[r2SCAN] intermetallic MnCo2Ir7 (space group #6): mean atomic volume = 13.6 Å3/atom
[r2SCAN] Pd6CuTe (palladium copper telluride) (space group #12): mean atomic volume = 15.4 Å3/atom
[r2SCAN] intermetallic NiGa2 (space group #25): mean atomic volume = 14.6 Å3/atom
[r²SCANh] OsTeS (space group #198): mean atomic volume = 18.3 Å3/atom
[HSE06] pyrochlore Gd2Zr2O7: mean atomic volume = 13.4 Å3/atom
[r2SCAN] TiAl2 (space group Immm): mean atomic volume = 16.1 Å3/atom [lab value: TiAl2 (Cmmm): volume = 16.09 Å³/atom (diffraction)]
[r2SCAN] Zr4BN (space group #74): mean atomic volume = 17.6 Å3/atom
[HSE06] Cu5In2Al3O10 (copper indium aluminum oxide) (space group #63): mean atomic volume = 11.4 Å3/atom
[r²SCAN+rVV10] monoclinic FeAsO4: mean atomic volume = 12.3 Å3/atom [lab value: volume = 12.36 Å³/atom (diffraction)]
[r2SCAN] Rh2ZnGe (space group Fm-3m): mean atomic volume = 13.5 Å3/atom
[r2SCAN] K4Zn2OS3 (space group #8): mean atomic volume = 23.7 Å3/atom
[r2SCAN] RbNaDy2O4 (rubidium sodium dysprosium oxide) (space group #186): mean atomic volume = 15.5 Å3/atom
[r²SCAN+rVV10] MgBe4Se2S3 (space group #44): mean atomic volume = 16.9 Å3/atom
[r2SCAN] Si19C21 (space group #5): mean atomic volume = 10.1 Å3/atom
[r²SCAN+rVV10] Lu5Bi3S12 (lutetium bismuth sulfide) (space group #5): mean atomic volume = 25.2 Å3/atom
[r2SCAN] SrBi4Ti4O15 (space group Cmc21): mean atomic volume = 12.8 Å3/atom
[r²SCAN+U] Mo7Si16PO47N (space group #1): mean atomic volume = 11.7 Å3/atom
[r2SCAN] W3Mo3Ge2Si10 (space group P4mm): mean atomic volume = 13.7 Å3/atom
[r²SCAN+rVV10] HfTi3C4 (hafnium titanium carbide) (space group #221): mean atomic volume = 10.7 Å3/atom
[r²SCAN+rVV10] HgPdO2 (mercury palladium oxide) (space group #14): mean atomic volume = 14.2 Å3/atom
[r²SCAN+U] KCu3Ni3Sc(P2O7)4 (space group P1): mean atomic volume = 11.3 Å3/atom
[r2SCAN] Th2SiC (space group #194): mean atomic volume = 23.3 Å3/atom
[r2SCAN] intermetallic CuAu4 (space group #166): mean atomic volume = 16.5 Å3/atom
[r2SCAN] B13N11 (space group #12): mean atomic volume = 9.6 Å3/atom
[r²SCAN+rVV10] Na3As (sodium arsenide) (space group #194): mean atomic volume = 24.4 Å3/atom [lab value: volume = 25.17 Å³/atom (diffraction)]
[r²SCAN+rVV10] Sr2Ca3V3O13 (strontium calcium vanadium oxide) (space group #1): mean atomic volume = 13.9 Å3/atom
[r2SCAN] Gd3LuTi4O14 (gadolinium lutetium titanium oxide) (space group #5): mean atomic volume = 11.9 Å3/atom
[r2SCAN] LiRh6In5 (space group Immm): mean atomic volume = 16.0 Å3/atom
[r²SCAN+rVV10] Ba2AlSe3 (barium aluminum selenide) (space group #167): mean atomic volume = 32.2 Å3/atom
[r2SCAN] intermetallic PtGa (space group #194): mean atomic volume = 16.2 Å3/atom
[r2SCAN] NaLi4Ti10B24 (sodium lithium titanium boride) (space group #191): mean atomic volume = 10.2 Å3/atom
[r2SCAN] Ti6N7 (space group R-3): mean atomic volume = 9.9 Å3/atom